DFT results

B3 AlAs; r2SCAN+D4 (remark: without LO-TO splitting); highest phonon wavenumber at q = 0 (without LO–TO splitting) 362 cm^-1; vs lab value: highest zone-centre phonon = 363 cm⁻¹ (zinc blende, Raman)
Al1 O3 Sc1 [R-3c]; MACE-MPA-0 (machine-learned potential) (remark: without LO-TO splitting); highest phonon wavenumber at q = 0 (without LO–TO splitting) 732 cm^-1
ZrZn3 [Pm-3m]; r2SCAN; average volume per atom 16.4 Å3/atom
Cs4 H4 Pd1 Pt1 [Cmmm]; optB88-vdW; calculated minimum direct band gap 1.212 eV
La2Rh3Zn [R-3m]; r2SCAN; density of states N(E) averaged over approximately EF ± 0.2 eV 0.450 states/eV per atom; unscreened plasma energy averaged over polarisation directions 3.908 eV; intraband plasma frequency ωp (E ∥ ab) 3.743 eV; unscreened plasma frequency along c 4.219 eV; directionally averaged resistivity–mean free path product 16.28 10⁻¹⁶ Ω m²; bulk resistivity × MFP, basal plane 17.39 10⁻¹⁶ Ω m²
O1 Ti2 Zr1 [Imma]; PBEsol; Poisson's ratio (Voigt–Reuss–Hill average) 0.245; vL (polycrystal) 7.033 km s⁻¹; shear sound speed (polycrystalline) 4.089 km s⁻¹; Debye temperature derived from elastic moduli 553.7 K
B1 Hg2 K1 S2 Se2 [Pmn21]; PBEsol; average volume per atom 23.3 Å3/atom
B2Se3 [Cmc21]; r2SCAN; static dielectric constant 8.8
Ca1 Cu2 S4 Si1 [I-42m]; SevenNet-0 (machine-learned potential) (remark: without LO-TO splitting); highest phonon wavenumber at q = 0 (without LO–TO splitting) 467 cm^-1
Li2BeSi [F-43m]; PBEsol on HSE06 bands with spin–orbit coupling (remark: doubtful); μp at 300 K (isotropic average) 795.5 cm²/(V s)
As2 Br1 La1 O4 [P4/mmm]; MACE-MPA-0 (machine-learned potential); average volume per atom 15.8 Å3/atom
As1 F6 Fe1 [R-3]; PBEsol (remark: not the ground state); shear modulus (VRH average) 24.81 GPa; E_VRH 49.73 GPa; elastic stiffness constant C11 44.32 GPa; elastic stiffness constant C12 -17.94 GPa; elastic stiffness constant C13 15.35 GPa; elastic stiffness constant C33 67.66 GPa
As1 Mg1 P1 Sn1 [Cc]; LAK; harmonic mean of the directional hole effective masses 0.296 m0
C1 Ge1 Mo2 Si1 Sr1 [P4mm]; r2SCAN+SOC; density of states N(E) averaged over approximately EF ± 0.4 eV 0.428 states/eV per atom; mixing energy relative to SrMo2Si2C and SrMo2Ge2C in the P4/mmm structure -3.891 meV per atom
Al1 Ga2 N5 Tl2 [R3m]; PET-OMAD-S (machine-learned potential); elastic stiffness constant C44 46.61 GPa; Poisson's ratio (Voigt–Reuss–Hill average) 0.313; vL (polycrystal) 5.306 km s⁻¹; shear sound speed (polycrystalline) 2.770 km s⁻¹; Debye temperature derived from elastic moduli 388.7 K
Cd4 Pb1 Se1 Te4 [I4/mmm]; LDA (remark: doubtful: it includes the strain energy of another functional's geometry); ΔHf -0.28 eV atom⁻¹
2H-YCuO2, -0.8% [0001] uniaxial strain; PET-OMat-S (machine-learned potential); average volume per atom 15.5 Å3/atom
Se2 Zr1 [R-3m], (0001)-plane biaxial strain: +1.5%; HSEsol; calculated minimum direct band gap 1.835 eV; vs lab value: unstrained Se2 Zr1 (P-3m1): smallest direct gap = 1.61 eV
Cd2 S3 Se3 Zn4 [P3m1], (10-10)-plane biaxial strain: -0.5%; LDA; strain energy Es 0.486 meV per atom; mean in-plane stress (negative in compression) -0.596 GPa
Zn3Ga5 [R-3m]; MACE-MPA-0 (machine-learned potential); shear modulus (VRH average) 7.97 GPa; E_VRH 22.74 GPa; elastic stiffness constant C11 55.24 GPa; elastic stiffness constant C12 45.00 GPa; elastic stiffness constant C13 50.64 GPa; elastic stiffness constant C33 69.23 GPa
chalcopyrite AgGaSe2 [I-42d]; GAM; ΔHf -0.42 eV atom⁻¹; vs lab value: formation enthalpy = -239.4 kJ/mol, or -0.6203 eV/atom (298 K, EMF)
Cu1 K1 Se1 [P63/mmc]; HSE12; average volume per atom 24.6 Å3/atom; vs lab value: volume = 24.06 Å³/atom (diffraction)
L12 Ni3Co; HISS; density of states N(E) averaged over approximately EF ± 0.2 eV 0.382 states/eV per atom; spin polarization around the Fermi energy -48.90 %; largest local magnetic moment (spin contribution) 2.223 μB; vs lab value: Ni3Co (alloy, Fm-3m): ordered moment = 1.9 μB (for Co, neutron diffuse scattering)
alpha-BaZrP2O8 [C2/m]; PBEsol; lowest zone-center optical phonon frequency (negative if imaginary) 22.98 cm^-1; relative permittivity εr (electronic contribution, averaged over directions) 3.110; orientationally averaged refractive index in the long-wavelength limit 1.764
O2 Te1 [Pmc21]; LDA; calculated energy band gap 3.28 eV; vs lab value: O2 Te1 (α, P41212): optical gap = 3.75 eV
Pt1 S3 Sn2 Te3 [P3m1]; rVV10 (remark: without LO-TO splitting); highest phonon wavenumber at q = 0 (without LO–TO splitting) 275 cm^-1
zinc-blende CdS, +0.75% [111] uniaxial strain; PET-OMAD-S (machine-learned potential); average volume per atom 24.8 Å3/atom; vs lab value: unstrained CdS (F-43m): volume = 24.81 Å³/atom (diffraction)
Ge1 S3 Se1 Sn1 [Pm]; r2SCAN+D3(BJ); harmonic mean of the directional hole effective masses 0.580 m0
La2 S2 Se1 [Immm]; HSEsol; calculated minimum direct band gap 3.008 eV
BaCaAu2Ag2 [P-3m1]; HSE06; ΔHf -0.51 eV atom⁻¹
Ga2 S1 Se2 [Imm2]; PBEsol+D3; average volume per atom 22.8 Å3/atom
Cd3 Pb1 Te4 [Cm]; LDA; average volume per atom 33.5 Å3/atom